First-principles data

Within B3PW91, Ge3Si (P3m1) is found to have a theoretical band gap of 1.1 eV. Within PBE, Pt3Pb2TeS (R3m) (+0.75% equibiaxial strain in (0001)) is found to have a theoretical band gap of 0.0 eV. Within HSE06, a sheet of WMoS2Se2 is found to have a theoretical band gap of 2.0 eV. ScAlB2N4 (Pm) (uniaxially strained by -2% along [001]) was studied in r²SCAN0, where its theoretical band gap equals 4.4 eV. Within HSE06@PBE, 6H-carborundum (+4.5% equibiaxial strain in (0001)) is found to have a theoretical band gap of 2.6 eV. Experiment gives unstrained SiC (6H, P63mc) a band gap of 3.0 eV (300 K). Within GLLB-SC, GeSi2O6 (C2) is found to have a theoretical band gap of 7.9 eV. NaMgAs (P4/nmm) (-0.75% equibiaxial strain in (001)) was studied in GW (G₀W₀@PBE), where its theoretical band gap equals 1.7 eV. BaSrHfZrO6 (P2/m) (pressure: 4 GPa) was studied in RPBE, where its theoretical band gap equals 3.3 eV. Within PBE, GeSi3O8 (Cmmm) is found to have a theoretical band gap of 3.9 eV. Li2Al2SiGe3O12 (P1) (uniaxially strained by -0.8% along [100]) was studied in HSE06@PBE, where its theoretical band gap equals 5.5 eV. In2GeSiO7 (Cm) (+2% biaxial strain in the (001) plane, other dimensions held) was studied in HSE06@PBE, where its theoretical band gap equals 3.9 eV. Within revPBE, Cr3NbN4 (P4/mmm) is found to have a theoretical band gap of 0.0 eV. Within PBE, CsCl-type ruthenium monosilicide (pressure: 4.5 GPa) is found to have a theoretical band gap of 0.0 eV. Experiment gives RuSi (P213) at ambient pressure a band gap of 0.26 eV (electrical transport). Within HSE06@PBE, PbMg5S3Se3 (Cm) (pressure: 4 GPa) is found to have a theoretical band gap of 2.8 eV. Within HSE06@PBE, paraelectric lithium metaniobate (-4.5% equibiaxial strain in (0001)) is found to have a theoretical band gap of 4.6 eV. In experiments on unstrained LiNbO3 (R3c), the band gap is 4.0 eV (approximate value). Within PBE, AlGaCO (R3m) is found to have a theoretical band gap of 0.0 eV.